{"compound": "cubic BiPdEr", "space_group": "F4̄3m", "method": "PBEsol", "lattice constant a [Å]": 6.641, "density [g/cm³]": 10.95, "mean nearest-neighbour distance [Å]": 2.876, "avg. distance from Er to its 4 NNs [Å]": 2.876, "lab value": "a = 6.595 Å (300 K, powder X-ray diffraction)"}
{"compound": "orthorhombic Ti₂ScSb", "space_group": "Cmcm", "method": "r²SCAN", "theoretical Eg [eV]": 0.00}
{"compound": "tetragonal Rh₉IrTi₂", "space_group": "P4/mmm", "system": "neutral point defect V_{Rh} (site 4 of 4), 48-atom cell, from the pure elements", "method": "PBEsol", "formation enthalpy [eV]": 2.58}
{"compound": "monoclinic AlAuS₂", "space_group": "P2/c", "system": "(110) face, 6.3 Å film", "method": "HSE06", "ionisation energy [eV]": 7.33}